Simulation summary

crystal  space group  case  functional  remark  result  measured
TiVO4  Cmmm  1 + 1 superlattice  PBEsol  -  magnetic moment 0.17 μ_B/atom  -
indium sulfide (InS)  -  two-dimensional structure, bilayer, 0° twist, S atop In  PBE+D3(BJ)  -  calculated energy gap 1.39 eV  -
InKOSe  Pmm2  -  PBE+D3(BJ)  -  formation energy -1.09 eV per atom  -
HfMoN2  P-3m1  -  PBE  -  length of lattice vector a 2.962 angstrom; lattice constant c 5.807 angstrom; ρ 11.38 g/cm^3; average nearest-neighbour interatomic distance 2.231 angstrom; average distance between N and its 6 nearest neighbours 2.244 angstrom  -
platinum oxide (PtO2)  -  two-dimensional structure  MS2  -  IP 7.27 eV  -
4H-SeZn  P63mc  -  Stillinger-Weber (force field)  -  average volume per atom 22.8 A^3/atom  SeZn (F-43m): volume 22.76 Å³/atom (diffraction)
CHf2N3Zr2  Cm  4/4 superlattice  PBE  -  density of electronic states g(E) within roughly 0.4 eV on either side of the Fermi level 0.278 states/eV per atom  -
TiSe2  -  sheet, two layers, turned 180°, Se over Se  LDA  -  density of electronic states g(E) within roughly 0.2 eV on either side of the Fermi level 0.287 states/eV per atom; interlayer binding energy of the bilayer 0.147 J/m^2  -
NaSbSe2  Pmmn  -  revTPSS  -  calculated energy gap 0.22 eV  NaSbSe2 (Fm-3m): band gap 1.3 eV (298 K, approximate)
nickel silicide (NiSi2)  Fm-3m  -  r2SCAN  -  density of electronic states g(E) within roughly 0.4 eV on either side of the Fermi level 0.264 states/eV per atom  -
ClLiNNb  P-6m2  -  PET-MAD-S 1.6 (machine-learned potential)  -  formation energy -1.06 eV per atom  -
anatase HfO2  -  -  HSE06@PBE  -  calculated energy gap 6.29 eV  HfO2 (monoclinic, P21/c): band gap 5.8 eV
Ag-Cu-Ni-Sn compound AgCu3Ni2Sn2  Pmm2  -  LDA  doubtful: it includes the strain energy of another functional's geometry  formation energy 0.02 eV per atom  -
Mg-Li-Au compound Mg2LiAu  R-3m  4/4 superlattice  SevenNet-l3i5 (machine-learned potential)  -  average volume per atom 18.8 A^3/atom  -
La-Lu-Sc compound La6LuSc  Pmm2  3/3 superlattice  MACE-MPA-0 (machine-learned potential)  -  average volume per atom 34.4 A^3/atom  -
Ni-Ir compound NiIr  Pmmm  3/3 superlattice  PBE  -  ρ 16.16 g/cm^3; average nearest-neighbour interatomic distance 2.497 angstrom; length of lattice vector a 2.674 angstrom; b-axis lattice constant 3.726 angstrom; lattice constant c 7.765 angstrom; average distance between Ir and its 12 nearest neighbours 2.663 angstrom  -
Y-Mn-Ni-Co compound Y2MnNiCo2  Pmna  2/2 superlattice  PBEsol  -  ρ 7.660 g/cm^3; average nearest-neighbour interatomic distance 2.615 angstrom; length of lattice vector a 4.958 angstrom; b-axis lattice constant 10.21 angstrom; lattice constant c 7.013 angstrom; average distance between Mn and its 6 nearest neighbours 2.480 angstrom  -
face-centered cubic Ru  -  -  r2SCAN  -  average volume per atom 13.6 A^3/atom  Ru (P63/mmc): volume 13.57 Å³/atom (diffraction)
Th2Sn3Bi3  R-3m  2 + 2 superlattice  PBEsol  -  formation energy -0.46 eV per atom  -
ordered Zn0.5Hg0.5S  P3m1  -  PBEsol  -  reciprocal of the direction-averaged inverse hole effective mass 0.186 m0  -
tungsten sulfide (WS2)  -  two-dimensional structure  HSE06  -  calculated energy gap 2.39 eV  -
C2Nb2S2SbTa  Pmm2  1/1 superlattice  PBE+rVV10L  -  density of electronic states g(E) within roughly 0.4 eV on either side of the Fermi level 0.306 states/eV per atom  -
bismuth iron ruthenium oxide (Bi2FeRuO6)  R3  1/1 superlattice  PBEsol  -  magnetic moment 0.39 μ_B/atom  -
ordered Zn0.5Cd0.5Se0.5Te0.5  P3m1  1/1 superlattice  PBEsol  -  ρ 5.723 g/cm^3; average nearest-neighbour interatomic distance 2.536 angstrom; length of lattice vector a 4.282 angstrom; lattice constant c 7.024 angstrom; average distance between Cd and its 4 nearest neighbours 2.673 angstrom; average distance between Zn and its 4 nearest neighbours 2.579 angstrom  -